Formula; Space group; System; Theory; Remark; Result; lab value
TiMg7; P-6m2; +0.75% isotropic strain within the (0001) plane; PBE; -; "electronic DOS in a window of about ±0.2 eV centered on the Fermi energy 0.650 states/eV per atom; near-E_F spin polarization 7.79 %; largest atomic spin magnetic moment 1.013 μB; energy difference ΔE with respect to the unstrained lattice 0.648 meV per atom; mean in-plane normal stress in the tension-positive convention 0.714 GPa"; -
ice VIII (water); -; -; PBE+D3(BJ); without LO-TO splitting; highest phonon wavenumber at q = 0 (without LO–TO splitting) 3447 cm^-1; highest zone-centre phonon = 3477 cm⁻¹ (powder, 100 K, Raman scattering)